Calculated properties

Within r2SCAN, cubic WPb$_3$O$_6$ (Fm$\bar{3}$m, cubic) is found to have an average volume per atom of 15.9 Å³ per atom.

Within r2SCAN, orthorhombic Al$_2$Ti (Cmmm, orthorhombic) ((100) biaxial strain, ε = +2.25%) is found to have an average volume per atom of 16.2 Å³ per atom. As measured, unstrained Al2Ti (Cmmm) has a volume of 16.09 Å³/atom (diffraction).